| Formula | Space group | System | Functional | Remark | Result | measured |
|---|---|---|---|---|---|---|
| Pt₅PdGe₂Si | Amm2, orthorhombic | - | PBEsol | - | enthalpy of formation -0.54 eV/atom | - |
| Pb3F5I | Cmc21 | - | PBEsol | - | maximum first-shell bond length around lead 2.876 Å | - |
| rock-salt tin(II) selenide | Fm3̄m, cubic | - | rev-vdW-DF2 | - | highest Γ-point phonon frequency of the simulation cell 82.05 1/cm | - |
| Ga₂AlN₃ | P3m1, trigonal | +1.2% uniaxial strain along [11-20] | LDA | - | orientationally averaged effective hole mass (harmonic average) 0.639 m_e; strain-induced change in total energy 1.501 meV atom⁻¹; longitudinal stress in uniaxial tension (+) or compression (−) 3.673 GPa | - |
| CsKTeCl6 | F-43m | +1.5% biaxial strain in the (111) plane | vdW-DF-C09 | doubtful | effective mass of electrons 0.51 m_e | - |
| NbTiSiGe | Pmmm, orthorhombic | - | PBEsol | - | D(E) averaged from about 0.2 eV below to about 0.2 eV above EF 0.596 states/eV per atom; mean Fermi velocity ⟨vF⟩ 4.641 10⁵ m/s | - |
| Sn₄GeSi₃ | R3m, rhombohedral | -1% biaxial strain in the (0001) plane | PBEsol | - | D(E) averaged from about 0.2 eV below to about 0.2 eV above EF 0.248 states/eV per atom; strain-induced change in total energy 1.457 meV atom⁻¹; average in-plane stress (σxx + σyy)/2 (tensile > 0) -0.922 GPa | - |
| Sb₂STe₂ | - | two-dimensional structure, +2.4% biaxial strain in its plane | PBE | doubtful | orientationally averaged effective hole mass (harmonic average) 0.940 m_e | - |
| K3P | P63/mmc | - | r2SCAN | - | enthalpy of formation -0.34 eV/atom | - |
| ScAu₂ | I4/mmm, tetragonal | - | LDA | - | D(E) averaged from about 0.2 eV below to about 0.2 eV above EF 0.332 states/eV per atom; mean Fermi velocity ⟨vF⟩ 5.933 10⁵ m/s | - |
| MgZn₂O₃ | Cm, monoclinic | - | PBEsol | - | density 4.744 g/cm³; avg. NN distance rNN 1.969 Å; lattice constant a 5.590 Å; lattice parameter b 9.680 Å; c lattice constant 5.575 Å; lattice parameter β (conventional cell) 109.5 degrees | - |
| W₄Se₇Te | Cm, monoclinic | -2.4% biaxial strain in the (100) plane | PET-OMat-S+D3(BJ) (machine-learned potential) | - | average volume per atom 19.9 Å³ per atom | - |
| SnSi₄Ge₅ | Cm, monoclinic | - | PBE | - | orientationally averaged effective hole mass (harmonic average) 0.090 m_e; G_Hill 49.45 GPa; isotropic Young's modulus in the Voigt–Reuss–Hill (VRH) scheme 118.6 GPa; VRH Poisson's ratio 0.199; empirically estimated Vickers hardness 7.467 GPa | - |
| Cs₃La₃Si₂Br₄ | Cc, monoclinic | - | PET-OMat-S+D3(BJ) (machine-learned potential) | - | wavenumber of the lowest-lying optical phonon at the Brillouin zone centre (negative if imaginary) 22.54 1/cm | - |
| NbSi₅C₃Ge₃ | P3m1, trigonal | +3.6% biaxial strain in the (0001) plane | PBE | - | ε⊥ (normal to the (0001) plane) -2.498 % | - |
| fluorite-type terbium dihydride | - | -2.25% biaxial strain in the (111) plane | LAK | not the ground state | total magnetic moment per atom 2.06 μB per atom | - |
| NbO2 | I41/amd | -1.5% uniaxial strain along [001] | PBEsol | - | average volume per atom 11.5 Å³ per atom | unstrained NbO2 (I41/a): volume = 11.68 Å³/atom (diffraction) |
| CoAuIn4 | R-3m | - | rSCAN | - | average volume per atom 21.5 Å³ per atom | - |
| Mn₃Ni₉Ga₄ | P4/mmm, tetragonal | +1.6% biaxial strain in the (001) plane, other dimensions held | PBE | - | total magnetic moment per atom 0.86 μB per atom | - |
| RbLiS | P63/mmc | - | PBE | - | G_Hill 17.95 GPa; isotropic Young's modulus in the Voigt–Reuss–Hill (VRH) scheme 43.63 GPa; elastic constant C11 55.54 GPa; elastic constant C12 14.82 GPa; elastic constant C13 12.06 GPa | - |
| Os₄GeSi₃ | R3, rhombohedral | - | PET-OMat-S (machine-learned potential) | - | enthalpy of formation -0.23 eV/atom | - |
| Sb2AlAs3 | I-4m2 | - | PBE | - | enthalpy of formation 0.08 eV/atom | - |
| W₃MoS₇Te | - | two-dimensional structure, +2.4% biaxial strain in its plane | PBE | - | orientationally averaged effective hole mass (harmonic average) 1.812 m_e; strain-induced change in total energy 16.01 meV atom⁻¹; mean in-plane stress (σxx + σyy)/2 (negative in compression) 3.497 N/m | - |
| NaLaHf2O6 | Amm2 | started as Cm | PBE | - | enthalpy of formation -3.28 eV/atom | - |